DFT results

Task: estimate the r2SCAN+D3(BJ) result for Sb2Se2Te (R3m, no. 160) (+0.5% uniaxial strain along [0001]).
Answer: atomic volume 29 Å3/atom
In the lab, unstrained Sb2Se2Te (R3m) shows a volume of 28.79 Å³/atom (diffraction).

Task: estimate the HSE06 result for Ba4SiGeTe8 (Pm).
Answer: energy relative to the composition-weighted average of Ba2SiTe4 and Ba2GeTe4 in their P21/m forms 0.478 meV atom⁻¹

Q: What does SevenNet-l3i5 (machine-learned potential) give for ScCuIn (F-43m)?
A: The minimum optical phonon frequency ω_min at the Γ point (imaginary modes negative) is 121.5 cm-1.

Q: What does vdW-DF-C09 give for NiAl7 (Fm-3m) (remark: doubtful: the k-mesh, or the interpolation on it, may be too coarse)?
A: The electronic density of states near the Fermi level (within about 0.2 eV) is 0.474 states/eV per atom.

Task: estimate the MACE-MPA-0 (machine-learned potential) result for the Mo-Mn-Al compound MoMn2Al (Fm-3m, no. 225) (-3% biaxial strain in the (001) plane).
Answer: atomic volume 13 Å3/atom

Q: What does PBEsol give for the calcium iridium silicide Ca2IrSi (Amm2, no. 38)?
A: The isotropic Poisson ratio (VRH) is 0.310, the longitudinal sound velocity vl (polycrystalline) is 4.066 km s⁻¹, the aggregate shear-wave velocity VS is 2.132 km s⁻¹ and the Debye temperature ΘD from the average sound velocity is 248.0 K.

Task: estimate the optB86b-vdW result for the V-Cr-Ni compound V4CrNi (P4/mmm, no. 123).
Answer: electronic density of states near the Fermi level (within about 0.2 eV) 1.281 states/eV per atom

Task: estimate the PET-MAD-S 1.6 (machine-learned potential) result for Zr2CoSi2 (C2/m) (+1.6% uniaxial strain along [010], other dimensions held).
Answer: minimum optical phonon frequency ω_min at the Γ point (imaginary modes negative) 118.2 cm-1

Task: estimate the r2SCAN result for the tin titanium oxide SnTiO3 (P21/m, no. 11).
Answer: hole effective mass (harmonic mean over directions) 1.247 m_e, polycrystalline shear modulus in the Voigt-Reuss-Hill approximation 29.85 GPa, Young's modulus E in the Hill approximation 73.10 GPa, isotropic Poisson ratio (VRH) 0.225 and longitudinal sound velocity vl (polycrystalline) 4.130 km s⁻¹

Q: What does r2SCAN give for InCdBiBr4Cl2 (C2, no. 5)?
A: The atomic volume is 35 Å3/atom.

Task: estimate the HSE06 result for chalcopyrite ZnSnP2 (+1.5% uniaxial strain along [110]).
Answer: computed Eg 1.6 eV
Experiment gives unstrained ZnSnP2 (chalcopyrite, I-42d) a band gap of 1.66 eV (at Γ).

Q: What does r2SCAN give for Fe6AlGaSi4 (I4/mmm) (+1.5% uniaxial strain along [001])?
A: The atomic volume is 11 Å3/atom.

Q: What does PBEsol give for the Sc-Pd-Ag compound Sc4PdAg (Cmmm, no. 65)?
A: The minimum optical phonon frequency ω_min at the Γ point (imaginary modes negative) is 18.96 cm-1.

Q: What does r2SCAN give for the Nb-Ni-Ga compound NbNi2Ga (P4/mmm, no. 123)?
A: The ΔHf is -0.3 eV/atom.

Task: estimate the HSE06+D3(BJ) result for 1T-NbSe2 (P-3m1, no. 164) (+1.5% uniaxial strain along [1-100], other dimensions held).
Answer: electronic density of states near the Fermi level (within about 0.2 eV) 0.440 states/eV per atom, Fermi-surface average of vF 6.093 10⁵ m/s, energy difference ΔE with respect to the unstrained lattice 2.488 meV atom⁻¹ and uniaxial stress (tension positive) 2.404 GPa

Q: What does LDA give for the Mg-Al compound Mg3Al (Pm-3m, no. 221)?
A: The atomic volume is 20 Å3/atom.

Task: estimate the HSE06 result for In3Al5P6Bi2 (R3m, no. 160).
Answer: electronic density of states near the Fermi level (within about 0.4 eV) 0.107 states/eV per atom

Task: estimate the Stillinger-Weber (force field) result for the cadmium mercury zinc selenide CdHg2Zn2Se5 (I-4m2, no. 119) (+1% biaxial strain in the (001) plane).
Answer: atomic volume 26 Å3/atom

Q: What does TPSS give for the potassium hafnium ruthenium oxide K2HfRuO6 (Fm-3m, no. 225)?
A: The magnetic moment is 0.1 μB per atom.

Task: estimate the TPSSh result for the strontium zinc nitride SrZn2N2 (P-3m1, no. 164).
Answer: computed Eg 1.2 eV
As measured, it has a band gap of 1.6 eV (powder).

Task: estimate the GW (G0W0 from PBE) result for KSnP (R3m).
Answer: computed Eg 1.4 eV

Task: estimate the rev-vdW-DF2 result for the zinc lanthanum ruthenium germanide ZnLaRu2Ge2 (P4mm, no. 99) (on the lattice of MgLaRu2Ge2).
Answer: electronic density of states near the Fermi level (within about 0.2 eV) 0.443 states/eV per atom

Task: estimate the r2SCAN-L result for the Nb-Rh compound Nb3Rh (Pm-3n, no. 223).
Answer: electronic density of states near the Fermi level (within about 0.2 eV) 0.740 states/eV per atom

Q: What does LDA give for VP (I41md)?
A: The computed Eg is 0.0 eV.

Task: estimate the r2SCAN result for the magnesium lutetium carbide MgLu3C (Pm-3m, no. 221).
Answer: electronic density of states near the Fermi level (within about 0.2 eV) 0.938 states/eV per atom

Q: What does BLYP give for the Sr-Ag-Sn compound SrAg2Sn3 (P6/mmm, no. 191) (remark: without LO-TO splitting)?
A: The highest-frequency Γ mode without LO–TO splitting is 137 cm-1.

Q: What does r2SCAN+rVV10 give for the Nb-V-Ni compound Nb2V3Ni (R-3m, no. 166)?
A: The ΔHf is -0.1 eV/atom.

Task: estimate the r2SCAN result for SiGe4C (I-4m2, no. 119) (at 3 GPa).
Answer: minimum optical phonon frequency ω_min at the Γ point (imaginary modes negative) 87.19 cm-1

Task: estimate the PBEsol result for the sodium palladium carbide Na2PdC2 (P-3m1, no. 164).
Answer: computed Eg 0.7 eV
In the lab, it shows a smallest direct gap of 2.09 eV (powder, diffuse reflectance).

Q: What does optB88-vdW give for LiThNTe (R-3m, no. 166)?
A: The atomic volume is 22 Å3/atom.

Q: What does HSE06 give for the La-Zn compound LaZn4 (I4/mmm, no. 139) (on the lattice of LaAu4)?
A: The electronic density of states near the Fermi level (within about 0.2 eV) is 0.279 states/eV per atom.

Q: What does PBEsol give for SrAg2Cu (R3m)?
A: The minimum optical phonon frequency ω_min at the Γ point (imaginary modes negative) is 67.68 cm-1, the ab-plane electron-phonon resistivity at 300 K is 8.481 μΩ·cm, the phonon resistivity ρph parallel to c at T = 300 K is 23.55 μΩ·cm, the electron-phonon interaction constant lambda is 0.291 and the 300 K electron mean free path is 13.42 nm.